Simulation summary

Calculations on CdI2-type NiO2 (+1.6% uniaxial strain along [1-100]) with r²SCAN+D3(BJ) (remark: doubtful) yield a direction-averaged hole mass m_h (harmonic mean) of 3.212 m0. With r²SCAN, we obtain for PdCuSbSeS in #36 a cell volume per atom of 20 Å3/atom. With DD-PBE0, we obtain for C2HgN2Se2 in C2/m (on the lattice of C2HgN2S2) a calculated band gap of 3.4 eV. Calculations on Ti6C3N in C2 (on the lattice of Zr6C3N) with HSE yield a calculated band gap of 0.0 eV. With r²SCAN, we obtain for GeSiC in #46 (at 6 GPa) a density of states within about 0.2 eV of the Fermi energy of 0.334 states/eV per atom. With DFT-LDA, we obtain for CdHg3MgSe5 in #21 (remark: doubtful: it includes the strain energy of another functional's geometry) a total energy with respect to the Imm2-ordered phase of 1.166 meV per atom. Calculations on Hf3NbC2Si2 in #164 (P-3m1 order with 17% unlike pairs) with PET-MAD-S 1.6 (machine-learned potential) yield a heat of formation of -0.8 eV/atom. With PET-MAD-S 1.6 (machine-learned potential), we obtain for Ag8In3Bi in #160 a lowest optical-branch frequency at the BZ center (negative for an imaginary mode) of -37.14 cm-1. With r²SCAN, we obtain for TiNbMo14 in #65 (+1.5% uniaxial strain along [001]) a lattice parameter along the a axis of 6.313 Å, a cell length b of 8.895 Å, a c-axis length of 9.062 Å, a ρ of 9.686 g/cc, a mean NN distance of 2.721 Å and a shortest Ti nearest-neighbour distance of 2.727 Å. With GGA-PBEsol, we obtain for CdBe3S3Te in R3m a bulk modulus K of 73 GPa. With r²SCAN-L, we obtain for Y3TaSe7 in #63 (remark: doubtful) an electron effective mass m* of 0.53 m0. With GGA-PBEsol, we obtain for Cu7PtAu in #44 (+0.8% biaxial strain in the (100) plane) a cell volume per atom of 13 Å3/atom. Calculations on Na2TlNbO4 in I-42m with GGA-PBEsol (remark: doubtful: two programs disagree under PBEsol) yield a lowest optical-branch frequency at the BZ center (negative for an imaginary mode) of -37.73 cm-1. Calculations on MoNbS4 in #59 with DFT-LDA (remark: doubtful: it includes the strain energy of another functional's geometry) yield a heat of formation of -1.2 eV/atom. As measured, NaScO2 (R-3m) has a volume of 11.77 Å³/atom (diffraction). With r²SCAN+rVV10, we obtain for O3-NaScO2 a cell volume per atom of 12 Å3/atom. Calculations on Ga2BPAs2 in #44 (+1% biaxial strain in the (001) plane) with HSE yield a calculated band gap of 1.0 eV.